{"formula": "Mg₂Zn₄TeSSe₄", "sg": "C2/m, #12", "case": "lattice parameters set to Mg₂Cd₄TeSSe₄ values", "xc": "HSE", "calculated electronic band gap [eV]": 0.28}
{"formula": "Lu₂RuNi₃", "sg": "R3̄m, #166", "case": "biaxial ε∥ = -2.4%, (101̄0) plane", "xc": "rev-vdW-DF2", "density of electronic states g(E) within roughly 0.2 eV on either side of the Fermi level [states/eV per atom]": 0.925}
{"formula": "LuNi4Au", "sg": "F-43m", "xc": "WC", "remark": "doubtful: it includes the strain energy of another functional's geometry", "E_f [eV per atom]": -0.41}
{"formula": "CdZn₅S₅Se", "sg": "P3m1, #156", "xc": "PET-MAD-S 1.6 (machine-learned potential)", "lowest optical phonon frequency at Γ (imaginary shown as negative) [1/cm]": 32.27, "direction-averaged lattice contribution to the thermal conductivity at 300 K [W/(m·K)]": 9.095, "300 K lattice thermal conductivity (LTC) transverse to the c axis [W/(m·K)]": 10.01, "lattice contribution to the c-axis thermal conductivity at 300 K [W/(m·K)]": 7.270, "isotropic average of the lattice thermal conductivity tensor at 300 K in the absence of isotopic disorder [W/(m·K)]": 9.511}
{"formula": "BaZn₂O₃", "sg": "Immm, #71", "xc": "DD-r2SCANH", "calculated minimum vertical band gap [eV]": 4.615}
{"formula": "ZnZr₂Sn", "sg": "I4/mmm, #139", "xc": "HSE", "lowest optical phonon frequency at Γ (imaginary shown as negative) [1/cm]": 132.3}
{"formula": "TiNbCN", "sg": "Pmma, #51", "xc": "GGA-PBEsol", "resistivity ρ at 300 K [μΩ-cm]": 28.5}
{"formula": "rock-salt YS", "sg": "Fm-3m", "xc": "DFT-LDA", "B0 [GPa]": 111, "lab value": "bulk modulus 96.9 GPa (single crystal, sound velocity at 30 MHz)"}
{"formula": "SnPb", "sg": "P4/mmm, #123", "xc": "DFT-LDA", "elastic Debye temperature θD [K]": 117.7}
{"formula": "LaAuZn2Ga", "sg": "F222", "xc": "GGA-PBEsol", "lattice parameter c [Å]": 10.41, "mass density [g/cm3]": 9.109, "mean distance to the closest neighbouring atom [Å]": 2.657, "avg. distance from Ga to its 4 NNs [Å]": 2.576}
{"formula": "La2AgSi", "sg": "Fm-3m", "xc": "MACE-MPA-0 (machine-learned potential)", "E_f [eV per atom]": -0.44}
{"formula": "ZrV2GaN", "sg": "Cmcm", "xc": "r²SCAN", "density of electronic states g(E) within roughly 0.4 eV on either side of the Fermi level [states/eV per atom]": 0.677, "max. Γ phonon freq. (computed cell) [1/cm]": 586.6, "energy of mixing ΔE_mix (reference states: Zr₃GaN and V₃GaN, both in space group Cmcm) [meV atom⁻¹]": 98.26}